With PBEsol, we obtain for Pt4CoNi [P4/nmm, no. 129] a lattice parameter along the a axis of 2.705 Å, a unit cell dimension c of 22.35 Å, a ρ of 18.24 g/cm3, an average nearest-neighbor distance of 2.596 Å and an average distance between Pt and its 12 nearest neighbours of 2.708 Å. With r²SCAN+D3(BJ), we obtain for TiS2 [P63/mmc, no. 194] a lattice parameter along the a axis of 3.331 Å, a unit cell dimension c of 12.01 Å, a ρ of 3.223 g/cm3, an average nearest-neighbor distance of 2.434 Å and an average distance between Ti and its 6 nearest neighbours of 2.434 Å. Measurements on TiS2 (P-3m1) find a density of 3.22 g/cm³ (293 K). With HSE06, we obtain for Ba2OTe [P4/nmm] a lattice parameter along the a axis of 5.059 Å, a unit cell dimension c of 10.04 Å, a ρ of 5.405 g/cm3, an average nearest-neighbor distance of 2.786 Å and an average nearest-neighbor distance for barium atoms of 2.558 Å. When it is measured, a = 5.034, c = 9.944 Å (single crystal, 200 K, single-crystal X-ray diffraction). With r2SCAN, we obtain for ordered TiIrSi0.5Ge0.5 [Pmn21, no. 31] a lattice parameter along the a axis of 3.894 Å, a b lattice parameter of 6.286 Å, a unit cell dimension c of 7.281 Å, a ρ of 10.82 g/cm3, an average nearest-neighbor distance of 2.501 Å and an average distance between Ir and its 4 nearest neighbours of 2.429 Å.